DFT results

## beta-Li3Sb
GGA-PBEsol results
computed band gap Eg: 0.71 eV
observed: band gap = 1.25 eV (β)

## (10-10) TaHfC2 surface [R-3m], 5.5 Å thick layer
GGA-PBE results
computed band gap Eg: 0.00 eV

## B2 RuAl [Pm-3m], (110) surface, 12.6 Å film
GGA-PBE results
computed band gap Eg: 0.00 eV
observed: bulk RuAl (Pm-3m): band gap = 0 eV (metallic, no gap)

## GeSi7 [Pmm2]
HSE results
computed band gap Eg: 1.12 eV